Calculated properties

When Zn2GaAlSb2Se2 (P2_1) is calculated with r²SCAN+rVV10, the bulk modulus is 59 GPa.
We ran r²SCAN+U on FeCrO3 (C2/m) and found that its bulk modulus is 166 GPa.
We ran r²SCAN+U on V12Si5O24 (C2) and found that its bulk modulus is 175 GPa.
We ran r²SCAN+rVV10 on YB3O6 (P1) and found that its bulk modulus is 61 GPa.
When ScGaAl2O6 (Cm) is calculated with r²SCAN, the bulk modulus is 178 GPa.
When CeMnFeB6 (Pbam) is calculated with r²SCAN, the bulk modulus is 187 GPa.
When tiemannite (mercury selenide) is calculated with r²SCAN+rVV10, the bulk modulus is 53 GPa. In the lab, HgSe (F-43m) shows a bulk modulus of 50 GPa.
We ran r²SCAN+rVV10 on Al(PF6)3 (R32) and found that its bulk modulus is 13 GPa.
When aluminum nitride (P6_3/mmc) is calculated with r²SCAN, the bulk modulus is 264 GPa. Experimentally, AlN (wurtzite, P63mc) has a bulk modulus of 210 GPa (300 K).
When FePd2Al3 (P4/mmm) is calculated with r²SCAN, the bulk modulus is 156 GPa.
When MnScO3 (P6_3cm) is calculated with r²SCAN+U, the bulk modulus is 188 GPa.
We ran r²SCAN+rVV10 on KCrSe2 (Fd-3m) and found that its bulk modulus is 55 GPa.
When Li3CaTeI3 (Pm) is calculated with r²SCAN, the bulk modulus is 13 GPa.
We ran r²SCAN on palladosilicide (palladium silicide) and found that its bulk modulus is 192 GPa.
We ran r²SCAN+U on Ba2NiIrO6 (Fm-3m) and found that its bulk modulus is 143 GPa.
We ran r²SCAN on ZnGaPS (R3m) and found that its bulk modulus is 82 GPa.
We ran r²SCAN on wolframite-type manganese molybdate and found that its bulk modulus is 130 GPa.
When NiCuCd2Zn2 (Amm2) is calculated with r²SCAN+rVV10, the bulk modulus is 118 GPa.
When Sc3Ge (P2_1/m) is calculated with r²SCAN, the bulk modulus is 67 GPa.
When YCoZn4 (R3m) is calculated with r²SCAN, the bulk modulus is 93 GPa.
When strontium zirconate (R-3) is calculated with r²SCAN, the bulk modulus is 125 GPa. As measured, SrZrO3 (Pnma) has a bulk modulus of 157 GPa (powder, quoted from McKnight et al. and Knight and Bull).
When Ti3Ru2Ir3Si2O20 (Cmmm) is calculated with r²SCAN+U, the bulk modulus is 276 GPa.
When TiV2Pd9 (P-3m1) is calculated with r²SCAN, the bulk modulus is 185 GPa.
We ran r²SCAN on NiPd6Sb (Fm-3m) and found that its bulk modulus is 171 GPa.
When Y2GeS (I41/amd) is calculated with r²SCAN+rVV10, the bulk modulus is 81 GPa.
We ran r²SCAN on BeThN2 (I-42d) and found that its bulk modulus is 156 GPa.
When Fr2SrCaBi2 (Pmc2_1) is calculated with r²SCAN+rVV10, the bulk modulus is 21 GPa.
When BiInSe2 (C2/m) is calculated with r²SCAN+rVV10, the bulk modulus is 40 GPa.
When NbCoC (P4/nmm) is calculated with r²SCAN, the bulk modulus is 236 GPa.
We ran r²SCAN on CsTi3Bi3 (Immm) and found that its bulk modulus is 17 GPa.
We ran r²SCAN+U on CuNi2O4 (C2/c) and found that its bulk modulus is 153 GPa.
When LiGeTe2 (P-1) is calculated with r²SCAN+rVV10, the bulk modulus is 22 GPa.